Computed values

With r2SCAN with independent particles and HSE06's gap, where absorption reaches 1 per μm, we obtain for Na₄BaP₂ (No. 166) (gap: HSE06, wavelength: 589, thickness: 500) an E(α = 1 μm⁻¹) of 1.63 eV.
With r2SCAN+rVV10, we obtain for Rb2PbSnO3 (R3m) an atomic volume of 23 Å³ per atom.
With r2SCAN+rVV10, we obtain for Rb₂PaTaSe₆ (No. 186) (spin polarization neglected) an atomic volume of 31 Å³ per atom.
Calculations on BaCd(SO₄)₂ (No. 165) with HSE06 hybrid DFT yield a magnetic moment of 0.0 μB/atom.
Calculations on KSeF₅ (No. 107) with PBE0 yield a calculated energy band gap of 7.6 eV.
Measurements on TbCrO3 (Pnma) find a band gap of 3.27 eV (powder, UV-Vis diffuse reflectance). Calculations on orthorhombic TbCrO₃ with r2SCAN+U (remark: 4f levels left out) yield a calculated energy band gap of 3.0 eV.
Calculations on NbMnAs (No. 129) with r2SCAN meta-GGA yield an atomic volume of 15 Å³ per atom.
Calculations on CsSnI₃ (No. 166) with r2SCAN+rVV10 yield a volumetric mass density of 4.56 g/cc, an energy relative to the most stable decomposition products of 32 meV atom⁻¹ and an atomization energy per atom of 2.76 eV per atom.
Calculations on BaCoO₂ (No. 152) with r2SCAN+U+rVV10 fit to orders, mean field yield a molecular-field Néel point (fit to ordered spin states) of 290 K.
Calculations on NiVOF₅ (No. 2) with r2SCAN+U+rVV10 yield a calculated energy band gap of 2.3 eV.
With PBE with independent particles and HSE06's gap, at long wavelengths, we obtain for PmLuO₃ (No. 8) (gap: HSE06, wavelength: 589, thickness: 500) a zero-frequency IPA refractive index n(0) of 2.05 and a long-wavelength birefringence in the independent-particle approximation of 0.043.
Calculations on Cr₂VSbO₈ (No. 44) with DFT (PBE) yield a largest atomic magnetic moment of 2.19 μ_B, a saturation magnetization of 0.00 T and a FM stabilisation energy against the most favourable competing order of -24 meV per magnetic atom.
With r2SCAN meta-GGA, we obtain for Na₂Mo₃O₁₀ (No. 42) an atomic volume of 12 Å³ per atom.
With DFT (PBE), we obtain for Be₄AlBN₂ (No. 166) an atomic volume of 8 Å³ per atom.
With r2SCAN meta-GGA, we obtain for Pb₂PtO₆ (No. 58) (spin polarization neglected) a ΔHf of -0.8 eV per atom.
With r2SCAN+U, we obtain for Mn₂VWO₆ (No. 1) a largest atomic magnetic moment of 4.13 μ_B, a saturation magnetization of 0.74 T and a FM stabilisation energy against the most favourable competing order of -32 meV per magnetic atom.
With DFT (PBE), we obtain for CeTa₂O₆ (No. 2) an atomic volume of 14 Å³ per atom.
With DFT (PBE), we obtain for RuBeSi (No. 43) an atomic volume of 11 Å³ per atom.
With r2SCAN+rVV10, we obtain for MoO(PO₄) (No. 85) a ΔHf of -2.3 eV per atom.
With r2SCAN+D4, we obtain for ZrNCl (R-3m) a ΔHf of -2.2 eV per atom.
Calculations on Sm₃Rh₂ (No. 148) with DFT (PBE) (remark: 4f moments left out) yield a magnetic moment of 0.0 μB/atom.
With r2SCAN+rVV10, we obtain for PbLuCuS3 (P21/m) a magnetic moment of 0.0 μB/atom.
With r2SCAN+U+rVV10, we obtain for Rb₂MnBr₄ (No. 139) a ΔHf of -1.7 eV per atom.
With DFT (PBE), we obtain for cubic perovskite EuHfO₃ a largest atomic magnetic moment of 6.85 μ_B, a saturation magnetization of 1.15 T and a FM stabilisation energy against the most favourable competing order of 3 meV per magnetic atom.